DFT results

formula; symmetry; system; method; remark; volume [Å³ per atom]; measured
Bi2Sb2SSeTe4; Cm; +2% uniaxial strain along [001]; optPBE-vdW; -; 33.0; -
Cd1 Li1 P1 Te4; I-4, #82; -; r2SCAN; -; 34.2; -
Si3 Sn1; Pmmn, #59; -0.75% biaxial strain in the (010) plane; B1WC; -; 22.7; -
KZrO3; C2/m; -; PBEsol; -; 14.3; -
barium carbodiimide; R-3m, #166; -; SCAN+rVV10; -; 20.1; -
rubidium hexachlorotitanate(IV); P-3m1, #164; -; LDA; -; 24.2; Rb2TiCl6 (Fm-3m): volume = 27.13 Å³/atom (diffraction)
Si2CSn; Fmm2; +1.5% biaxial strain in the (010) plane; BEEF-vdW; -; 19.5; -
Ga5 In1 S1 Se5; Cm, #8; at 4 GPa; rVV10; -; 23.5; -
Hg3 La2 Si2 Zn3; C2, #5; -; HSE06; -; 21.1; -
Mg3GeN3; R-3; -; PBEsol; -; 13.2; -
Al6Si5; R-3c; -1.6% biaxial strain in the (0001) plane; PBEsol; -; 18.6; -
As2 Os3; P-3m1, #164; -; HISS; -; 15.1; -
dicalcium stannate; Pbam, #55; -1.5% biaxial strain in the (001) plane; rigid-ion Morse (force field); -; 12.9; unstrained Ca2SnO4 (Pbam): volume = 13.02 Å³/atom (diffraction)
Ca2 Fe1 O3; Immm, #71; -; PBEsol; "not the ground state; doubtful: it relaxed to a cell whose proportions differ from the given one's by over 8%"; 12.1; -
GaB2N3; P3m1; -; PBEsol; -; 7.6; -
NaH; Fm-3m; -; PBEsol; -; 13.8; volume = 14.53 Å³/atom (diffraction)